Computed values

| compound | symmetry | case | measured | method | atomic volume [Å³ per atom] |
|---|---|---|---|---|---|
| magnesium monoxide | Fm-3m | - | volume 9.31 Å³/atom (296 K, diffraction) | LDA | 9.0 |
| Mo4S2Se3Te3 | Pm | +1.5% strain applied along the [100] axis | - | PBE+D3(BJ) | 21.0 |
| CuPt-type PtAg | - | - | - | PBEsol | 15.6 |
| In2Ga3AlAs6 | P3m1 | (0001) biaxial strain, ε = +1% | - | PBEsol | 24.9 |
| simple cubic elemental tin | - | - | Sn (I41/amd): volume 27.05 Å³/atom (diffraction) | r2SCAN | 28.6 |
| Ge3SiO8 | C2/m | +1.5% strain applied along the [100] axis | - | PBEsol | 9.1 |
| lithium bismuthate | R-3c | - | - | PBE | 12.4 |
| Ir2Au2Ga3Al3 | Pm | - | - | LDA | 16.1 |
| WMo3O12 | Pm | - | - | r²SCAN+rVV10 | 12.3 |
| cubic perovskite barium zirconium oxide | - | initial symmetry P4mm | volume 14.73 Å³/atom (diffraction) | r2SCAN | 14.9 |
| InBSb2 | P3m1 | - | - | PET-MAD-S 1.6 (machine-learned potential) | 25.5 |
| LaB6 | Pm-3m | at 5 GPa | LaB6 (Pm-3m) at ambient pressure: volume 10.26 Å³/atom (diffraction) | PBEsol | 9.8 |
| BaPb3 | R-3m | - | - | r2SCAN | 34.3 |
| Ag3Sb | Pmmn | (010) biaxial strain, ε = +1% | unstrained Ag3Sb (Pmmn): volume 19.03 Å³/atom (diffraction) | PBEsol | 18.8 |
| tin(IV) oxide | P4_2/nmc | - | SnO2 (P42/mnm): volume 11.92 Å³/atom (diffraction) | RPBE | 12.4 |
| HfZr2TiO8 | Cmm2 | - | - | PBEsol | 12.0 |